Calculations on monoclinic CsLuO8W2 in P2/c, no. 13 with HSE06 yield a theoretical band gap Eg of 4.95 eV.

Calculations on LiIn5I6 in C2/m with r2SCAN+rVV10 yield a theoretical band gap Eg of 1.33 eV.

Calculations on orthorhombic AsClO2Pb in P212121, no. 19 with r2SCAN yield a theoretical band gap Eg of 3.84 eV.

Calculations on rhombohedral Br2HPr in R3m, no. 160 with HSE06 (remark: 4f levels left out) yield a theoretical band gap Eg of 4.62 eV.

Measurements on In0.25Ga0.75N (alloy, wurtzite, P63mc) find a band gap of 2.71 eV (film, spectroscopic ellipsometry). Calculations on InGa3N4 in P-43m with HSE06 yield a theoretical band gap Eg of 2.14 eV.

Calculations on MgSc5Se6 in C2/m with r2SCAN yield a theoretical band gap Eg of 0.00 eV.

Calculations on Ba2Pd6GaB in R-3m with r2SCAN yield a theoretical band gap Eg of 0.00 eV.

With HSE06, we obtain for tetragonal Fr2I5Mn in I4mm, no. 107 a theoretical band gap Eg of 0.67 eV.